Q: What does r2SCAN give for TlHgO<sub>2</sub> (C2)?
A: The volume is 16.8 Å3/atom.

Q: What does r2SCAN give for Tl<sub>4</sub>PbO<sub>3</sub> (P3m1)?
A: The volume is 23.1 Å3/atom.

Task: estimate the r2SCAN result for InAlSiS<sub>4</sub> (I-4).
Answer: volume 25.6 Å3/atom

Task: estimate the r2SCAN result for BaAuSb (P6<sub>3</sub>/mmc).
Answer: volume 31.3 Å3/atom
Measurements on it find a volume of 30.23 Å³/atom (diffraction).

Q: What does PBE give for SbOF (C2221)?
A: The volume is 18.1 Å3/atom.
As measured, SbOF (Pnma) has a volume of 16.62 Å³/atom (diffraction).

Q: What does r2SCAN give for LaIrC<sub>2</sub> (Cc)?
A: The volume is 15.2 Å3/atom.

Q: What does PBE give for CrIr<sub>3</sub> (Pm-3m)?
A: The volume is 13.9 Å3/atom.

Q: What does HSE06 give for Na2CuTaSe4 (I222)?
A: The volume is 31.6 Å3/atom.

Q: What does r2SCAN give for (H<sub>3</sub>O)Cs<sub>2</sub>(HSO<sub>4</sub>)(SO<sub>4</sub>)·H<sub>2</sub>O (P1)?
A: The volume is 17.5 Å3/atom.

Task: estimate the PBE result for SnGe2S6 (Fdd2).
Answer: volume 31.1 Å3/atom

Task: estimate the r2SCAN result for Ba<sub>3</sub>PBr<sub>3</sub> (P2<sub>1</sub>/m).
Answer: volume 39.5 Å3/atom

Q: What does r2SCAN+U give for V3O4F (Cc)?
A: The volume is 10.7 Å3/atom.